According to DFT-PBEsol, NaAg2InCl6 (space group R3) (-1.5% biaxial strain in the (0001) plane) (remark: without LO-TO splitting) has a highest zone-center phonon of 266 cm⁻¹.

According to DFT-HSE06, TiRu₃ intermetallic (space group Pm-3m, no. 221) (remark: without LO-TO splitting) has a highest zone-center phonon of 226 cm⁻¹.

At the MACE-MPA-0 (machine-learned potential) level, aluminium niobate (AlNbO₄) (space group F-43m, no. 216) (remark: without LO-TO splitting) shows a highest zone-center phonon of 939 cm⁻¹.

According to DFT-HSE06, Ti₂Bi intermetallic (space group I4/mmm, no. 139) (remark: without LO-TO splitting) has a highest zone-center phonon of 283 cm⁻¹.

According to MACE-MPA-0 (machine-learned potential), hafnium zirconium oxide (HfZr₂O₆) (space group Cm, no. 8) (remark: without LO-TO splitting) has a highest zone-center phonon of 717 cm⁻¹.

At the SevenNet-l3i5 (machine-learned potential) level, ScAgCuCd intermetallic (space group F-43m, no. 216) (lattice fixed to that of ScAgCuIn) (remark: without LO-TO splitting) shows a highest zone-center phonon of 171 cm⁻¹.

At the DFT-PBEsol level, Ba2Ag3P (space group Pmm2) (remark: without LO-TO splitting) shows a highest zone-center phonon of 261 cm⁻¹.

According to BEEF-vdW, Hg₄Se₃Te (space group R3m, no. 160) (remark: without LO-TO splitting) has a highest zone-center phonon of 153 cm⁻¹.

According to DFT-HSE06, magnesium palladium arsenide (Mg₂Pd₃As) (space group R-3m, no. 166) (remark: without LO-TO splitting) has a highest zone-center phonon of 302 cm⁻¹.

According to DFT-PBEsol, hexagonal diamond silicon (+1% [0001] uniaxial strain, lateral dimensions fixed) (remark: without LO-TO splitting) has a highest zone-center phonon of 500 cm⁻¹. In experiments on unstrained Si (4-layer polytype, P63/mmc), the highest zone-centre phonon is 516 cm⁻¹ (powder, Raman at room temperature).

At the DFT-r2SCAN level, Ge₃PO₄F₃ (space group P1, no. 1) (remark: without LO-TO splitting) shows a highest zone-center phonon of 1061 cm⁻¹.

According to DFT-PBEsol, GaAl₅SbAs₅ (space group P3m1, no. 156) (-3% isotropic strain within the (0001) plane) (remark: without LO-TO splitting) has a highest zone-center phonon of 396 cm⁻¹.

According to PET-OMat-S (machine-learned potential), Lu2IrNi3 (space group R-3m) (remark: without LO-TO splitting) has a highest zone-center phonon of 281 cm⁻¹.

At the r2SCAN+rVV10 level, SnW₄S₃Se₇ (space group P3m1, no. 156) (lattice fixed to that of SnPt₄S₃Se₇) (remark: without LO-TO splitting) shows a highest zone-center phonon of 301 cm⁻¹.

According to PET-MAD-S 1.6 (machine-learned potential), Ba₄N₂FCl (space group R-3m, no. 166) (remark: without LO-TO splitting) has a highest zone-center phonon of 409 cm⁻¹.

According to AM05, cesium magnesium bismuth bromide (CsMgBiBr₆) (space group P312, no. 149) (remark: doubtful: it relaxed to a cell whose proportions differ from the given one's by over 8%; without LO-TO splitting) has a highest zone-center phonon of 261 cm⁻¹.